Calculated properties

defect chalcopyrite ZnIn2Se4, +2.25% (001) biaxial strain / r2SCAN / V/N 28.0 Å³ per atom; vs lab value: unstrained ZnIn2Se4 (I-4): volume = 26.60 Å³/atom (diffraction)
cubic BaSnO3 [Pm-3m] / HSE06 / computed minimum direct band gap 2.498 eV; vs lab value: smallest direct gap = 3.57 eV (cubic perovskite, single crystal, 300 K, STEM-EELS)
monoclinic ordered Sn0.5Si0.5O2 [C2, monoclinic] / PBE / V/N 18.6 Å³ per atom
rhombohedral Li2TaNbO6 [R-3, rhombohedral], (0001) in-plane biaxial strain of +2.4%, no out-of-plane cell relaxation / PBEsol / mean nearest-neighbour distance 2.013 angstrom / minimum first-shell coordination distance d_min of Li 2.088 angstrom / maximum first-shell Li–neighbour separation r_max 2.088 angstrom
hexagonal KYCu10 [P6/mmm, hexagonal] / PBEsol / enthalpy of formation 0.05 eV atom⁻¹
monoclinic ordered W0.25Mo0.75Te2 [Pm, monoclinic], at a pressure of 4 GPa / PBE+D3(BJ) / lattice parameter a 6.246 angstrom / lattice constant b 3.421 angstrom / unit cell dimension c 12.81 angstrom / volumetric mass density 9.092 g/cm3 / mean nearest-neighbour distance 2.706 angstrom / minimum first-shell coordination distance d_min of W 2.686 angstrom
YRuBi [F-43m] / SevenNet-0 (machine-learned potential) / lowest optical phonon frequency at Γ (imaginary shown as negative) 120.5 cm⁻¹
zircon-type ScPO4, uniaxial strain ∥ [110]: +0.75% / PBE (remark: doubtful) / hole effective mass (harmonic mean over directions) 2.506 m_e
hexagonal ZrN [P63/mmc, hexagonal] / PBE (remark: doubtful) / average v_F 4.673 10⁵ m/s
orthorhombic In6NP5 [C222, orthorhombic] / mBJ / hole effective mass (harmonic mean over directions) 0.214 m_e
B5P3As2 [R3m] / LDA / computed minimum direct band gap 2.668 eV
monoclinic LaScSi2O7 [C2, monoclinic] / PBE / θ_D from elastic constants 522.7 K
orthorhombic PHF2 [P212121, orthorhombic], (001) in-plane biaxial strain of +2%, no out-of-plane cell relaxation / rev-vdW-DF2 / computed bandgap energy 3.45 eV
Ni3CoB4 [Pm] / PBEsol / density of states within about 0.2 eV of the Fermi energy 0.529 states/eV per atom
rhombohedral BaSnPCl [R3m, rhombohedral], in the PbSnPCl lattice / revTPSS / computed minimum direct band gap 0.839 eV
corundum-type In2O3 / LDA / computed bandgap energy 1.10 eV; vs lab value: optical gap = 3.7 eV (corundum (α))
tetragonal HgZn2PSb [P4mm, tetragonal] / PBE+D3(BJ) / enthalpy of formation 0.15 eV atom⁻¹
FeNi3B3 [Cc], +1.6% biaxial strain in the (001) plane, other dimensions held / PBE / density of states within about 0.4 eV of the Fermi energy 0.598 states/eV per atom / spin polarisation of the electronic states near the Fermi level -19.29 % / largest atomic spin magnetic moment 1.359 Bohr magnetons / strain energy per atom 7.404 meV/atom / mean in-plane normal stress in the tension-positive convention 8.412 GPa
trigonal Pt4NiGe5 [P3m1, trigonal] / PBEsol / density of states within about 0.2 eV of the Fermi energy 0.453 states/eV per atom
monoclinic ZrGeSi4N8 [Pm, monoclinic], uniaxial strain ∥ [001]: +3% / HSE06@PBE / computed minimum direct band gap 3.856 eV
hexagonal Sn [P63/mmc, hexagonal], -0.8% (11-20) biaxial strain / PBEsol / (11-20) out-of-plane strain 0.578 %
Sn2PtS4Se2, freestanding sheet, biaxial in-plane strain ε = +1.6% / r2SCAN / strain energy per atom 6.079 meV/atom / average in-plane stress (tensile positive) 1.502 N/m
ZrS2, sheet, -1.5% biaxial strain in its plane / PBEsol / CBM depth below vacuum 5.94 eV
cubic CdAs [F-43m, cubic] / PBE / V/N 28.7 Å³ per atom
rhombohedral ordered Sn0.2Si0.8C [R3m, rhombohedral], -1% (10-10) biaxial strain / LDA (remark: doubtful: the gap is so narrow that the bands may be inverted) / CBM effective mass 0.31 m_e
4Hb-TaSe2 [P63/mmc, hexagonal] / r2SCAN / density of states within about 0.4 eV of the Fermi energy 0.512 states/eV per atom
cubic Ge3N4 [I-43d, cubic] / r2SCAN / isotropic Poisson ratio (VRH) 0.270 / calculated Vickers hardness (empirical relation) 16.91 GPa / longitudinal sound velocity v_l (polycrystalline) 7.851 km s⁻¹ / v_t (polycrystal) 4.405 km s⁻¹ / θ_D from elastic constants 651.2 K; vs lab value: Ge3N4 (Fd-3m): Vickers hardness = 28 GPa (load 1 N)
rhombohedral Hg2Zn3S4Se [R3m, rhombohedral] / PBE / hole effective mass (harmonic mean over directions) 0.276 m_e
monoclinic HfPtSe4 [P2/m, monoclinic], +1.6% (100) biaxial strain / PBE+D3(BJ) / lattice parameter a 5.789 angstrom / lattice constant b 3.802 angstrom / unit cell dimension c 6.207 angstrom / volumetric mass density 8.384 g/cm3 / mean nearest-neighbour distance 2.581 angstrom / minimum first-shell coordination distance d_min of Pt 2.553 angstrom
tetragonal Mg3F2Br4 [I4/mmm, tetragonal], -1.2% (001) biaxial strain / GLLB-SC / computed minimum direct band gap 6.835 eV
orthorhombic GeSi2O6 [C222, orthorhombic], -2.25% (001) biaxial strain / PBEsol / computed minimum direct band gap 4.591 eV
tetragonal Nd2NiO4 [I4/mmm, tetragonal], -1% (110) biaxial strain / PBEsol / magnetic moment 0.75 μ_B/atom